Calculations on the gas-phase abstraction ScCp2Cl + SiCl3 → ScCp2 + SiCl4 with ωB97X-D3(BJ) yield a Sc–Cl interatomic distance for the bond that reacts in the first reactant of 2.37 Å, a Mayer bond index for the Sc-Cl bond that reacts in the first reactant of 1.00 and a Hirshfeld charge of Sc in the first reactant of 0.44 e.

With r2SCAN+rVV10, we obtain for the reaction Ge-Ge + H2O → Ge-OH + H-Ge of one molecule with one Ge-Ge bond in non-crystalline GeSe (at the bond with the lowest transition state found) (remark: barely checked against measurements; a learned potential made the glass; probably about 0.2 eV too low, to judge by coupled cluster on molecules) an activation barrier ΔE‡ referenced to the molecule's most stable precursor state at the bond of 0.48 eV.

Calculations on monoclinic CoGe (space group C2/m) with RPBE yield a unit cell dimension a of 11.8222 Å, a lattice parameter b of 3.7894 Å and a cell parameter along the c axis of 4.9626 Å. As measured, it has a = 11.65, b = 3.807, c = 4.945 Å (on the paper's own axes).

With r2SCAN molecular dynamics, we obtain for one impact of a neutral 15 eV Ar atom on reconstructed bare β-Si3N4(0001) (incident along the normal, aimed at a point 0.1 Å from the highest atom, which is N, on a line that passes 0.10 Å from N at the top and 1.47 Å from Si 0.6 Å below the top, slab at 0 K, depths below the host's highest atom, negative above it) (remark: one trajectory, not a mean) a potential energy gained by the system at time 111.8 fs of 5.26 eV, a potential energy gained by the system at time 125.8 fs of 4.57 eV, a potential energy gained by the system at time 139.8 fs of 3.74 eV, a potential energy gained by the system at time 153.8 fs of 3.61 eV and a potential energy gained by the system at time 195.8 fs of 2.96 eV.

With DFT-HSE06, we obtain for phosphorus at the sulfur position (P_S) in zincblende zinc(II) sulfide (space group F-43m) (net spin 1 μB at charge +2 and 0 μB at charge +1) (remark: one charge is never the lowest (negative U); such energies were too low in their lab check) a vertical optical emission energy, conduction band to defect, charge +2 before capture of 2.61 eV and a vertical hole photoionization energy of the defect in charge state +2 of 0.77 eV.

With r2SCAN ΔSCF on r2SCAN+rVV10 geometries, we obtain for a C atom (in C3CoO3; bonded to O and Co, and to Si and Ti of the surface) of reacted Co(CO)3(NO) (split into C3CoO3 (on Si and Ti), N (on Si and Ti) and O (on Si and Ti)) on clean C54-TiSi2(001) slab (coverage 0.64 per nm²) (remark: its lab check passed, but had no case like this; the thin slab distorts; the surface is metastable, as it has a lower form; other products may be lower) an EB(C 1s) (EF = 0, calibrated to one experimental line) of 285.50 eV.

With r2SCAN+rVV10//rev-vdW-DF2, we obtain for the reaction Zn(C2H5)2(g) + 1/3 [CuI]3(g) → Cu(s) + Zn(C2H5)I(g) + 1/2 C2H4(g) + 1/2 C2H6(g) (remark: this method missed its lab check, putting depositions too far uphill) an electronic contribution to the reaction energy of -1.15 eV, a ΔrG at 200 °C, pi = 1 bar for every gas of -1.55 eV, a ΔrG at 300 °C, pi = 1 bar for every gas of -1.63 eV and a ΔrG at 400 °C, pi = 1 bar for every gas of -1.70 eV.

With r2SCAN+rVV10, we obtain for Sn-substituted Pca2₁ Hf0.5Zr0.5O2, 6.25% of cation sites ((111) film at -2% biaxial strain, one quasi-random Hf15Zr15Sn2O64 cell, uniform polarization reversal with oxygen crossing the cation planes, through Pbcm) a cell volume per cation at the saddle point of 32.17 Å^3 and a calculated bandgap (at the transition state) of 4.54 eV.